Simulation summary

| Compound | Symmetry | Case | Method | Remark | Result | measured |
|---|---|---|---|---|---|---|
| rhombohedral GaIn3O6 | R32 | - | PBE+D3(BJ) | doubtful: it includes the strain energy of another functional's geometry | energy per atom referenced to the R3 atomic arrangement 1.106 meV per atom | - |
| hexagonal Al2SeS | P-6m2 | -1.2% biaxial strain in the (0001) plane | GW (G₀W₀@PBE) | - | computed band gap 2.27 eV | - |
| rock-salt InN | Fm-3m | started as Pmmn | PET-OMAD-S (machine-learned potential) | - | energy relative to zinc blende 154.9 meV per atom | - |
| tetragonal Ti2PbSiO6 | P4/mmm | - | GGA-PBEsol | - | density 6.120 g/cm³; average nearest-neighbor distance 2.092 Å; lattice constant a 5.476 Å; unit-cell parameter c 3.865 Å; average distance from the Si site to its 12 nearest neighbors 2.720 Å | - |
| Hf3Se5Te | - | ultrathin sheet, -2.4% biaxial strain in its plane | GGA-PBE | - | average nearest-neighbor distance 2.681 Å; thickness excluding van der Waals radii 3.548 Å; shortest Hf–X distance (X in the first shell) 2.647 Å; distance from hafnium to the furthest atom in its first coordination sphere 2.900 Å | - |
| Co6PdGaN2 | P4/mmm | +3% shear strain between [110] and [001] | GGA-PBEsol | - | magnetic moment per atom 0.67 μB per atom | - |
| monoclinic Sc2GeHfO7 | Cm | - | r2SCAN meta-GGA | - | atomic volume 13.5 A^3/atom | - |
| CdI2-type magnesium diiodide | - | +0.8% biaxial strain in the (0001) plane | r2SCAN+D3(BJ) | - | lattice strain Δd/d0 of the (0001) planes -0.463 % | - |
| trigonal NiCr5Te6 | P-3m1 | - | PET-OMat-S (machine-learned potential) | - | atomic volume 22.2 A^3/atom | - |
| monoclinic VTiNb2Se8 | C2/m | - | GGA-PBEsol | - | density 6.208 g/cm³; average nearest-neighbor distance 2.506 Å; lattice constant a 11.21 Å; cell parameter along the b axis 6.826 Å; unit-cell parameter c 6.407 Å; lattice angle β of the conventional cell 90.61 degrees | - |
| rhombohedral magnesium aluminium oxide (MgAl2O4) | R3m | -0.5% biaxial strain in the (0001) plane | rigid-ion Morse (force field) | - | atomic volume 9.2 A^3/atom | unstrained MgAl2O4 (Fd-3m): volume 9.42 Å³/atom (diffraction) |
| NaCl-type sodium bromide | - | - | GGA-PBE | without LO-TO splitting | highest optical phonon frequency at Γ 120 cm-1 | NaBr (Fm-3m): highest zone-centre phonon 135 cm⁻¹ (film, far-infrared transmission) |
| orthorhombic lithium manganese dioxide (LiMnO2) | Pmmn | +1.5% biaxial strain in the (010) plane, other dimensions held | GGA-PBEsol | - | largest on-site spin moment 3.404 μ_B; ΔE vs. the undeformed cell 3.776 meV per atom; mean in-plane stress σ∥ (positive = tensile) 4.904 GPa | LiMnO2 (Pmmn): ordered moment 3.69 μB (for Mn, at 11 K, by neutron diffraction, on a powder) |
| monoclinic PtCo2Ir | C2/m | - | GGA-PBEsol | - | atomic volume 12.8 A^3/atom | - |
| hexagonal CuRh | P-6m2 | +2% biaxial strain in the (0001) plane | GGA-PBEsol | - | lattice constant a 2.676 Å; unit-cell parameter c 4.196 Å; density 10.62 g/cm³; average nearest-neighbor distance 2.606 Å; shortest Rh–X distance (X in the first shell) 2.606 Å; distance from rhodium to the furthest atom in its first coordination sphere 2.676 Å | - |
| tetragonal CaBeO2 | I-42d | - | vdW-DF-cx | doubtful: it includes the strain energy of another functional's geometry | E_form -3.00 eV per atom | - |